First-principles data

tetragonal BiFeO3, under biaxial strain of +3% in the (001) plane, other dimensions fixed | rev-vdW-DF2 | net magnetic moment: 0.0 μB/atom; vs experiment: BiFeO3 (perovskite): saturation moment per atom 0.01 μB (in a saturating field, 5 K, weak ferromagnetism of canted antiferromagnet, epitaxial film, SQUID magnetometry)
Cd3Al (P4/mmm) | DFT (PBEsol) (remark: doubtful) | mean Fermi velocity: 10.12 10⁵ m/s
Nb4CN3 (#156), under biaxial strain of -2.25% in the (0001) plane, other dimensions fixed | DFT (r2SCAN) | calculated band gap: 0.0 eV
tetragonal WSi2 (#139) | DFT (PBEsol) | density of states within about 0.2 eV of the Fermi level: 0.085 states/eV per atom
Sc2RuBiO6 (scandium ruthenium bismuth oxide) (#146), (0001) biaxial strain, ε = -0.75% | DFT (PBE) | volume: 13 Å³/atom
15R-ZnS | mBJ | mean electron effective mass: 0.27 m_e; vs experiment: ZnS (phase not stated): electron mass 0.28 m_e (at Γ)
4H-SiC (#186), initial space group P63mc | non-SCC DFTB (tight binding) | energy relative to the P3m1 structure: 3.39 meV/atom
Ba3ZrTi2O9 (barium zirconium titanium oxide) (#123) | hybrid DFT (HSE06) | calculated smallest direct gap: 3.343 eV
Cd4SbB3O10 (#8), (010) biaxial strain, ε = -3% | DFT (PBE) | longest distance from O to its first shell of neighbours: 2.001 Å | strain normal to the (010) plane: 2.483 %
intermetallic Cu2AuSn (#216) | DFT (PBE) | formation energy: 0.1 eV/atom
InGa2PAs2 (Imm2) | DFT (PBE) | lattice constant a: 4.114 Å | lattice constant b: 12.29 Å | lattice constant c: 5.823 Å | density: 4.906 g/cm³ | mean distance to the nearest neighbour: 2.452 Å
AlGaN2 (aluminum gallium nitride) (#156) | DFT (r2SCAN) (remark: without LO-TO splitting) | highest zone-center phonon frequency: 723 cm-1
ilmenite-type ZnGeO3 (#148), at a pressure of 1.5 GPa | HSE06@PBE | calculated band gap: 4.4 eV
Zn2HfSnO6 (R3) | DFT (r2SCAN) (remark: doubtful: it includes the strain energy of another functional's geometry) | formation energy: -2.4 eV/atom
BP (#187) | GFN1-xTB (tight binding) | volume: 16 Å³/atom; vs experiment: BP (F-43m): volume 11.77 Å³/atom (diffraction)
TaNbCr2Al2C2 (P3m1) | SevenNet-l3i5 (machine-learned potential) | elastic constant C44: 70.71 GPa | Poisson's ratio (Hill average): 0.317 | longitudinal speed of sound in a polycrystal: 5.941 km/s | transverse speed of sound in a polycrystal: 3.073 km/s | elastic Debye temperature: 433.6 K
antifluorite Li2S (#225) | DFT (PBEsol) (remark: without LO-TO splitting) | highest zone-center phonon frequency: 385 cm-1; vs experiment: highest zone-centre phonon 373 cm⁻¹ (powder, Raman spectroscopy)
HfTa2Nb2Si5 (hafnium tantalum niobium silicide) (#160) | rVV10 | density of states within about 0.2 eV of the Fermi level: 0.512 states/eV per atom
MgZnSi2O6 (#8), -1% [010] uniaxial strain | rigid-ion Morse (force field) | volume: 10 Å³/atom
Nb7MoN8 (niobium molybdenum nitride) (#25), (010) biaxial strain, ε = +1.6% | DFT (r2SCAN) | density of states within about 0.4 eV of the Fermi level: 0.210 states/eV per atom | energy relative to the unstrained cell: 11.94 meV/atom | mean in-plane stress, positive in tension: 11.20 GPa
W2MoGeSi5 (#8) | DFT (r2SCAN) | lattice constant a: 12.06 Å | lattice constant b: 4.569 Å | lattice constant c: 4.549 Å | density: 9.121 g/cm³ | mean distance to the nearest neighbour: 2.589 Å | β of the conventional cell: 100.6 °
L12 FeNi3, +0.5% [111] uniaxial strain | DFT (PBEsol) | lattice constant a: 3.491 Å | density: 9.055 g/cm³ | mean distance to the nearest neighbour: 2.463 Å | shortest distance from Ni to its first shell of neighbours: 2.463 Å | longest distance from Ni to its first shell of neighbours: 2.473 Å | mean transverse strain: -0.112 %; vs experiment: unstrained FeNi3 (Cu3Au (L1_2) type, Pm-3m): a = 3.552 Å (ordered state)
rocksalt YbO | PBE+SOC | volume: 14 Å³/atom; vs experiment: volume 14.35 Å³/atom (diffraction)
InGaAl2O6 (indium gallium aluminum oxide) (#8) | DFT (LDA) | calculated smallest direct gap: 2.846 eV
zincblende ZnTe, (111) biaxial strain, ε = -1% | DFT (LDA) | energy relative to the unstrained cell: 2.333 meV/atom | mean in-plane stress, positive in tension: -1.209 GPa
Fe3Rh (Fm-3m) | DFT (PBEsol) | lowest optical phonon at the zone centre (negative if imaginary): 219.5 cm⁻¹
Al3Ta3N8 (Pm) | DFT (PBEsol) | mean distance from the Ta site to its 4 nearest neighbours: 1.956 Å
PbSiGe2 (#156) | PET-MAD-S 1.6 (machine-learned potential) | volume: 27 Å³/atom
Ga4NPAs2 (Amm2), Imm2 order with 50% unlike pairs | GFN1-xTB (tight binding) | energy relative to the Amm2 order: -0.002 meV/atom
Si3C (P3m1), +2.4% biaxial strain in the (0001) plane | DFT (PBEsol) | density of states within about 0.4 eV of the Fermi level: 0.181 states/eV per atom | energy relative to the unstrained cell: 9.216 meV/atom | mean in-plane stress, positive in tension: 4.793 GPa
Cs2CoSe2 (cesium cobalt selenide) (#72), (100) biaxial strain, ε = +1.6% | hybrid DFT (HSE06) (remark: not the ground state) | net magnetic moment: 0.6 μB/atom
Al3BSb2As2 (#25) | PBE+D3 | volume: 24 Å³/atom